* AlSrSiH (P3m1), (01-11) surface plane: r2SCAN+rVV10 (remark: may be polar) surface energy γ 1.07 J/m²
* La2SbTe (P4/mmm), (001) surface plane: r2SCAN+rVV10 surface energy γ 0.65 J/m²
* CuSr2O2Br (R-3m): r2SCAN meta-GGA net magnetization 0.00 Bohr magnetons per atom
* LaSiBr (P-3m1): r2SCAN+D4 net magnetization 0.00 Bohr magnetons per atom
* LiSn3 (I4/mmm), (114) surface: r2SCAN+rVV10 surface energy γ 0.49 J/m²
* wolframite-type TaScO4: r2SCAN meta-GGA formation energy -3.49 eV atom⁻¹
* CsCl-type OsZr, (211) surface plane: r2SCAN meta-GGA E_vac − E_F 3.38 eV
* Pa3Al (I4/mmm), (112) surface: r2SCAN+rVV10 surface energy γ 1.78 J/m²
* diamond cubic Si: r2SCAN meta-GGA K_0 97 GPa; vs experiment: bulk modulus 99 GPa (experimental reference value)
* Sr2AgO2Br (R-3m): r2SCAN+rVV10 shear modulus G 18 GPa, modulus of elasticity in tension 50 GPa
* Zn16TeS15 (I-43m), (110) surface: r2SCAN meta-GGA surface energy γ 0.49 J/m²
* CeRhSi2 (cerium rhodium silicide) (Cmcm): r2SCAN+rVV10 calculated electronic band gap 0.00 eV; vs experiment: band gap 0 eV (a metal, no gap)
* Sc2Au2Sn (P4/mbm): r2SCAN meta-GGA net magnetization 0.00 Bohr magnetons per atom
* Ta2OsB2 (tantalum osmium boride) (P4/mnc), (100) surface plane: r2SCAN+rVV10 surface energy γ 3.81 J/m²
* β-V2O5 (P21/m), start: r²SCAN: G₀W₀@r2SCAN minimum direct G0W0 band gap (r2SCAN starting point) 3.13 eV, lowest direct bandgap relative to the fundamental bandgap (one-shot GW from r2SCAN) 0.28 eV; vs experiment: V2O5 (Pmmn): smallest direct gap 2.3 eV (powder, diffuse reflectance)
* CoGa3 (P42/mnm), no spin: r2SCAN meta-GGA mean atomic volume 15.3 Å³ per atom; vs experiment: CoGa3 (P42/mnm): volume 15.33 Å³/atom (diffraction)
* w-AlN: an optimally tuned hybrid (PBE-based) offset of the lowest direct gap above the band gap, calculated with the optimally tuned hybrid 0.00 eV, tuned short-range Hartree–Fock exchange fraction 30.0 %, ⟨r²⟩ − ⟨r⟩² of the Wannier function used for tuning 1.29 Å²
* D022 TiAl3 (I4/mmm), (110) surface: r2SCAN+rVV10 surface energy γ 2.07 J/m²
* BaAlGeH (P3m1): HSE06 hybrid DFT calculated minimum direct band gap 1.64 eV
* Heusler InAu2Sc: r2SCAN meta-GGA K_0 117 GPa
* cristobalite-type BPO4 (I-4): r2SCAN meta-GGA crystal elongation from the Wulff construction 1.18, flatness of the Wulff construction 1, largest {hkl} Wulff area fraction 59 %, mean specific surface energy of the Wulff polyhedron 0.87 J/m², formation energy ΔE_f for a 5 nm crystallite -2.404 eV atom⁻¹, Wulff shape sphericity Ψ 0.90
* BeB2 (beryllium boride) (Cmcm), (010) surface plane: r2SCAN+rVV10 surface energy γ 1.51 J/m²
* Y2SbTe (P4/mmm): r2SCAN+rVV10 mean atomic volume 29.2 Å³ per atom
* LaMg2Si2 (lanthanum magnesium silicide) (P4/mmm), (112) surface plane: r2SCAN meta-GGA surface energy γ 1.17 J/m²
* BiPO4 (P21/m): PET-OMat, on slabs that it relaxed and DFT didn't weighted surface energy of the Wulff shape (slabs relaxed by MLIP only) 0.38 J/m², surface area contribution of the main facet family to the equilibrium morphology (slabs optimised with an ML potential alone) 39 %, flatness of the Wulff construction from ML-relaxed slabs without DFT relaxation 1.19, Wulff shape elongation (slabs relaxed with an MLIP only) 1.14, equilibrium morphology sphericity from slabs optimized solely with a machine learning force field 0.80
* AuSr2O2I (R-3m), (10-14) surface plane: r2SCAN+rVV10 valence band maximum below the vacuum level 4.63 eV
* Ca15FeS16 (calcium iron sulfide) (I4/mmm): r2SCAN meta-GGA K_0 62 GPa
* Zn16PoS15 (I-43m): r2SCAN meta-GGA mass per unit volume 4.46 g/cm^3, signed distance to the hull of all other phases (positive above) 23 meV per atom, cohesive energy 3.11 eV atom⁻¹
* SrAlGeH (P3m1): r2SCAN+rVV10 mean atomic volume 19.2 Å³ per atom
* GeSi31 (I-43m): r2SCAN meta-GGA K_0 96 GPa
* Zr2ON2 (C2/m), Si on N's site: r2SCAN meta-GGA full width at half-maximum (FWHM) of the defect-related PL band at 300 K 0.38 eV, defect electron-phonon coupling strength (Huang-Rhys S) 6.0
* wurtzite GaN (P63mc), Fe on Ga's site: the study of a defect in HSE06 (on r2SCAN's structures) donor ionisation energy E_C − E_D calculated with HSE06 3.12 eV, HSE06 acceptor ionisation energy of the defect, measured from the top of the valence band 2.78 eV, deepest defect level from the nearest band edge (HSE06) 0.42 eV